Computed values

Calculations on monoclinic Mo$_2$S$_6$W in Cm with PBE+D3(BJ) yield an a-axis length of 12.14 angstrom, a cell parameter along the b axis of 3.154 angstrom and a unit-cell edge length c of 9.437 angstrom.
Calculations on Cl substituting for Se (next to 1 Cd, 1 Mg and 4 Sn) in orthorhombic CdMgSe$_4$Sn$_2$ in Cmmm (dopant: Cl, 6.25%) with GGA-PBE yield an a-axis length of 8.292 angstrom, a cell parameter along the b axis of 11.86 angstrom, a unit-cell edge length c of 4.157 angstrom, an average distance from the dopant site to its 6 nearest neighbors of 3.080 angstrom and a ΔV$_{atom}$/V$_{atom}$ of 1.528 %.
Calculations on fcc Pt with GGA-PBEsol yield an a-axis length of 3.916 angstrom, a theoretical density of 21.58 g/cm^3, an average nearest-neighbor distance of 2.769 angstrom and a mean Pt–neighbor distance (12 nearest neighbors) of 2.769 angstrom. Experimentally, Pt (Fm-3m) has a = 3.924 Å (fcc) and a density of 21450 kg/m³ (cubic, 293 K).
Calculations on rock-salt PbTe with GGA-PBE yield an a-axis length of 6.569 angstrom, a theoretical density of 7.846 g/cm^3, an average nearest-neighbor distance of 3.284 angstrom and a mean Pb–neighbor distance (6 nearest neighbors) of 3.284 angstrom. As measured, it has a = 6.44 Å (NaCl type (B1)) and a density of 8.16 g/cm³ (altaite, 293 K).
With GGA-PBE, we obtain for ZB AsGa an a-axis length of 5.748 angstrom, a theoretical density of 5.059 g/cm^3, an average nearest-neighbor distance of 2.489 angstrom and a shortest nearest-neighbor distance of 2.489 angstrom. In experiments on AsGa (F-43m), a = 5.654 Å (zinc blende, 300 K) and the density is 5.32 g/cm³ (cubic, 298 K).
With GGA-PBE, we obtain for substitutional Ga (site 2 of 2) in 4H-Ge (biaxial ε$_∥$ = -3% on (0001), 12.5% Ga) an a-axis length of 3.951 angstrom, a unit-cell edge length c of 13.65 angstrom, an average distance from the dopant site to its 4 nearest neighbors of 2.484 angstrom and a ΔV$_{atom}$/V$_{atom}$ of 1.209 %.
Calculations on Cd substituting for Ga (next to 1 As and 3 P) in InGa2PAs2 in P3m1 (1 in 8) with GGA-PBE yield an a-axis length of 4.114 angstrom, a unit-cell edge length c of 10.21 angstrom, an average distance from the dopant site to its 4 nearest neighbors of 2.581 angstrom and a ΔV$_{atom}$/V$_{atom}$ of 1.053 %.
Calculations on Hf substituting for Ta in rhombohedral N$_3$NbTaV in R3 (1 in every 4 substituted) with r²SCAN yield an a-axis length of 5.025 angstrom, a unit-cell edge length c of 8.419 angstrom, an average distance from the dopant site to its 6 nearest neighbors of 2.211 angstrom and a ΔV$_{atom}$/V$_{atom}$ of 0.808 %.